## Mn3CuAl4 (Pmmm)
DFT-PBEsol results
lattice parameter along the a axis: 2.849 Å
lattice constant b: 4.176 Å
lattice parameter c: 8.367 Å
density ρ: 5.609 g/cm3
mean nearest-neighbour (NN) spacing: 2.521 Å

## ordered TiBr1.5Cl0.5I (Pm, No. 6)
PBEsol+DMFT results
maximum long-time d-shell magnetic moment in the paramagnetic phase: 0.599 Bohr magnetons
largest instantaneous d-shell moment m_inst: 1.482 Bohr magnetons
quasiparticle mass enhancement: 1.701

## K2TeO4 (potassium tellurate) (I4/mmm, No. 139)
LMBJ results
m_e*: 1.00 m₀

## ordered ZnS0.25Se0.25Te0.5 (C2/m, No. 12)
DFT-r2SCAN results
density ρ: 6.354 g/cm3
mean nearest-neighbour (NN) spacing: 2.643 Å
lattice parameter along the a axis: 13.05 Å
lattice constant b: 3.841 Å
lattice parameter c: 6.644 Å
conventional unit cell angle β: 99.89 degrees

## Au3AgSn4 (R3)
LAK results
remark: doubtful: it relaxed to a cell whose proportions differ from the given one's by over 8%
density of states N(E) averaged over approximately E_F ± 0.2 eV: 0.464 states/eV per atom

## Cs4HClBr2 (P2/m, No. 10)
DFT (LDA) results
remark: doubtful
m_e*: 0.63 m₀

## Ga2In (I4/mmm, No. 139), +3% strain applied along the [100] axis
DFT-PBEsol results
remark: doubtful: the k-mesh, or the interpolation on it, may be too coarse
density of states N(E) averaged over approximately E_F ± 0.2 eV: 0.392 states/eV per atom
mean magnitude of the group velocity on the Fermi surface: 12.16 10⁵ m/s
strain energy E_s: 2.216 meV atom⁻¹
uniaxial stress σ (positive in tension): 0.682 GPa

## VNaS2 (R3m, No. 160)
PET-OMat-S (machine-learned potential) results
remark: not the ground state
mean atomic volume: 18.4 Å3/atom
measured: volume = 16.98 Å³/atom (diffraction)

## InNi5P (P4/mmm, No. 123)
DFT-HSE06 results
mean atomic volume: 12.1 Å3/atom

## Ir4Mn (C2/m)
WC results
density of states N(E) averaged over approximately E_F ± 0.4 eV: 0.946 states/eV per atom
largest local magnetic moment (spin contribution): 2.171 Bohr magnetons

## CdGeO3 (R-3c)
DFT-PBEsol results
hole effective mass (harmonic mean over directions): 1.920 m₀

## Zn4Co3Fe (P4/mmm, No. 123), under biaxial strain of -3% in the (001) plane
DFT-r2SCAN results
remark: doubtful: the run may have ended in a false, metastable or unconverged electronic or spin state
mean atomic volume: 12.3 Å3/atom

## NbMoGa6 (P4/mmm)
DFT-r2SCAN results
elastic modulus C13: 67.37 GPa
elastic modulus C33: 269.4 GPa
elastic modulus C44: 83.77 GPa
largest local magnetic moment (spin contribution): 0.801 Bohr magnetons
Hill-averaged Poisson ratio: 0.251
v_L (polycrystal): 5.526 km/s

## C2H4P4 (Cc, No. 9)
r2SCAN+D3(BJ) results
m_e*: 1.45 m₀

## Pb2TiSnO6 (Pmm2)
DFT-PBEsol results
computed electronic band gap: 2.15 eV

## WYbMg2O6 (R3, No. 146), same cell size and shape as Mg2ScWO6
DFT-r2SCAN results
mean nearest-neighbour (NN) spacing: 1.972 Å
average distance from the Yb site to its 6 nearest neighbors: 2.306 Å

## Al5As4Sb (I-4), +1.5% uniaxial strain along [001]
vdW-DF2 results
mean atomic volume: 26.4 Å3/atom

## ordered MgSn0.75Ge0.25P2 (P1, No. 1)
DFT-PBEsol results
hole effective mass (harmonic mean over directions): 0.343 m₀

## MoSi7C8 (P3m1, No. 156)
DFT-r2SCAN results
mean atomic volume: 10.6 Å3/atom

## NiFe7 (Cmmm, No. 65), under biaxial strain of +2.4% in the (001) plane
EAM (force field) results
strain energy E_s: 14.57 meV atom⁻¹
mean in-plane normal stress in the tension-positive convention: 8.117 GPa

## Ni4Pt4Ta (I4/mmm, No. 139)
DFT-PBEsol results
mean atomic volume: 13.4 Å3/atom

## PbCd3S4 (Pm), +2.25% biaxial strain in the (001) plane
DFT-HSE06 results
mean atomic volume: 28.0 Å3/atom

## Al3AsSb2 (Cm, No. 8)
PET-MAD-S 1.6 (machine-learned potential) results
minimum optical phonon frequency ω_min at the Γ point (imaginary modes negative): -34.06 cm^-1

## TaBi2NaO6 (R3, No. 146), R3 site ordering, fraction of unlike pairs = 29%
HSEsol results
computed electronic band gap: 3.53 eV

## rhombohedral calcium uranate
PBEsol+U results
computed electronic band gap: 2.26 eV

## ordered Mg0.4Hg0.6Se (I-4m2, No. 119), same cell size and shape as Mg2Hg3S5
DFT-r2SCAN results
threshold energy for strong absorption (10 per micrometer): 2.413 eV
optical reflectance for 589 nm light: 24.01 %
n at 589 nm: 2.881
extinction coefficient k at 589 nm: 0.322
n at 193 nm: 2.749
extinction coefficient k at 193 nm: 1.494

## Cu5Ag6Co (Immm, No. 71)
PET-OMat-S (machine-learned potential) results
mean atomic volume: 14.8 Å3/atom

## PtCo5MoTi (Pmm2, No. 25)
HSEsol results
density of states N(E) averaged over approximately E_F ± 0.2 eV: 0.503 states/eV per atom

## Tl4Fe3Mn2 (P-3m1, No. 164), pressure: 12 GPa
DFT-r2SCAN results
density of states N(E) averaged over approximately E_F ± 0.2 eV: 0.517 states/eV per atom
spin polarization around the Fermi energy: -40.78 %
largest local magnetic moment (spin contribution): 3.699 Bohr magnetons

## PtAg (P4/mmm, No. 123)
WC results
density of states N(E) averaged over approximately E_F ± 0.2 eV: 0.696 states/eV per atom

## CaLaAuCu (F-43m)
PET-OMAD-S (machine-learned potential) results
mean atomic volume: 23.5 Å3/atom

## SiSe2 (silicon diselenide) (Ibam, No. 72), +1.5% strain applied along the [100] axis
r2SCAN+rVV10 results
hole effective mass (harmonic mean over directions): 1.490 m₀